| compound | space group | system | method | theoretical energy gap [eV] | experiment |
|---|---|---|---|---|---|
| Ba₂TiSnO₆ | Fm3̄m | - | HSE | 4.6 | - |
| HfWCSi | R3m | biaxially strained by +1.6% in the (0001) plane | LDA | 0.0 | - |
| WSO6 | P4mm | - | GGA-PBEsol | 1.3 | - |
| Pb2SSe | Amm2 | - | HSE06@PBE | 1.2 | PbS0.5Se0.5 (alloy, Fm-3m): band gap = 0.33 eV (300 K) |
| WSe₂ | - | atomically thin sheet, lattice fixed to that of WS₂ | GGA-PBEsol | 1.4 | - |
| Si5C3 | R3m | at 3 GPa | PBE+D3(BJ) | 0.0 | - |
| β-Si₃N₄ | - | +2% axial strain in the [0001] direction | GFN1-xTB (tight binding) | 5.1 | unstrained Si3N4 (amorphous): band gap = 5.0 eV (298 K) |
| Sb₄As₃I₃ | C2/m | - | LDA | 0.0 | - |